DFT results

Compound, Space group, Case, observed, Method, Remark, Result
β1-trinickel silicide, -, +2% biaxial (001) strain at constant perpendicular cell length, -, GGA-PBEsol, -, lowest ω_opt(Γ) (< 0 if imaginary) 186.3 cm^-1
TiSnS, #156, -, -, MACE-MPA-0 (machine-learned potential), -, lowest ω_opt(Γ) (< 0 if imaginary) 43.66 cm^-1
Li6SbBi, R-3m, +1% biaxial strain in the (0001) plane, -, GGA-PBEsol, -, lowest ω_opt(Γ) (< 0 if imaginary) 55.36 cm^-1
PdPt5, P-6m2, -, -, EAM (force field), -, lowest ω_opt(Γ) (< 0 if imaginary) 30.89 cm^-1
LuCrAsS, #129, -, -, PET-OMat-S (machine-learned potential), doubtful: it relaxed to a cell whose proportions differ from the given one's by over 8%, lowest ω_opt(Γ) (< 0 if imaginary) 37.53 cm^-1
HZO (HfZrO₄), #115, "[110] axis strained by +1.6%, remaining dimensions unchanged", -, GGA-PBEsol, -, lowest ω_opt(Γ) (< 0 if imaginary) 69.74 cm^-1; average high-frequency dielectric constant 5.369; polarization-averaged long-wavelength refractive index 2.317
alpha-lithium iodate, -, (0001) in-plane biaxial strain of -1%, "unstrained LiIO3 (P63): electronic permittivity = 3.06 (along c, measured optical dielectric tensor); unstrained LiIO3 (hexagonal, P63): refractive index = 1.883 (at 633 nm); unstrained LiIO3 (α, P63): size of the birefringence = 0.1406 (single crystal, at 1060 nm)", GGA-PBE, -, lowest ω_opt(Γ) (< 0 if imaginary) 89.77 cm^-1; average high-frequency dielectric constant 3.723; polarization-averaged long-wavelength refractive index 1.929; signed birefringence (nε − nω) -0.135
RbLuS₂, #166, -, -, GGA-PBE, -, lowest ω_opt(Γ) (< 0 if imaginary) 67.10 cm^-1; average high-frequency dielectric constant 4.885; polarization-averaged long-wavelength refractive index 2.210; signed birefringence (nε − nω) -0.239
Ti₃SiO₄, #44, -, -, SevenNet-l3i5 (machine-learned potential), -, lowest ω_opt(Γ) (< 0 if imaginary) -258.3 cm^-1
LaSbFe₂O₆, #155, -, -, PET-OMat-S (machine-learned potential), -, lowest ω_opt(Γ) (< 0 if imaginary) -156.5 cm^-1
CdSnBr₄, #12, -, -, LDA, -, lowest ω_opt(Γ) (< 0 if imaginary) 41.44 cm^-1
HfSi₅C₃Ge₃, #156, -, -, MACE-MPA-0 (machine-learned potential), -, lowest ω_opt(Γ) (< 0 if imaginary) -43.60 cm^-1
tin triphosphide (SnP₃), #166, under uniaxial strain of +1.5% in the [0001] direction, -, GGA-PBE, -, lowest ω_opt(Γ) (< 0 if imaginary) 71.84 cm^-1
LaGaSc₂O₆, #146, -, -, GGA-PBE, -, lowest ω_opt(Γ) (< 0 if imaginary) 112.2 cm^-1
In3GaBN5, R3m, -, -, GFN1-xTB (tight binding), -, lowest ω_opt(Γ) (< 0 if imaginary) -305.6 cm^-1
HfTaNbN3, I4mm, -, -, SevenNet-l3i5 (machine-learned potential), doubtful: it relaxed to a cell whose proportions differ from the given one's by over 8%, lowest ω_opt(Γ) (< 0 if imaginary) 90.70 cm^-1
CuCrAsI, #160, -, -, PET-OMat-S (machine-learned potential), -, lowest ω_opt(Γ) (< 0 if imaginary) 44.11 cm^-1
PdCo₃, #187, -, -, GGA-PBE, -, lowest ω_opt(Γ) (< 0 if imaginary) 84.58 cm^-1
LaYO3, P3m1, -, -, GGA-PBEsol, -, lowest ω_opt(Γ) (< 0 if imaginary) 119.6 cm^-1; average high-frequency dielectric constant 4.708
H₂CdO₂, -, "atomically thin sheet, strained +2% along both in-plane axes", -, r²SCAN, -, lowest ω_opt(Γ) (< 0 if imaginary) 220.5 cm^-1
fluorite-type cobalt disilicide, #225, under uniaxial strain of +2% in the [111] direction, -, SevenNet-0 (machine-learned potential), -, lowest ω_opt(Γ) (< 0 if imaginary) 217.0 cm^-1
FeSi-type cobalt monosilicide, -, -, -, GGA-PBE, -, lowest ω_opt(Γ) (< 0 if imaginary) 189.6 cm^-1
Al3In, Pm-3m, -1.5% biaxial strain in the (111) plane, -, MACE-MPA-0 (machine-learned potential), -, lowest ω_opt(Γ) (< 0 if imaginary) 99.75 cm^-1
Cd₆HgTe₇, #160, -, -, PET-OMat-S (machine-learned potential), -, lowest ω_opt(Γ) (< 0 if imaginary) 14.61 cm^-1